Within DFT-LDA, orthorhombic ordered Sn0.5Ge0.25Si0.25 (space group Pmm2) (remark: doubtful: it includes the strain energy of another functional's geometry) is found to have a formation energy of 0.11 eV per atom.
Within r2SCAN+D3(BJ), rhombohedral Ga2Zn2MgO6 (space group R3m) (remark: doubtful: it includes the strain energy of another functional's geometry) is found to have a formation energy of -2.05 eV per atom.
ZrNi5 (space group Cmmm) was studied in SCAN (remark: doubtful: it includes the strain energy of another functional's geometry), where its formation energy equals -0.22 eV per atom. Experimentally, ZrNi5 (F-43m) has a formation enthalpy of -210 kJ/mol, or -0.362 eV per atom.
Within mBEEF, hexagonal RuTi6Te2 (space group P-62m) is found to have a formation energy of -0.50 eV per atom.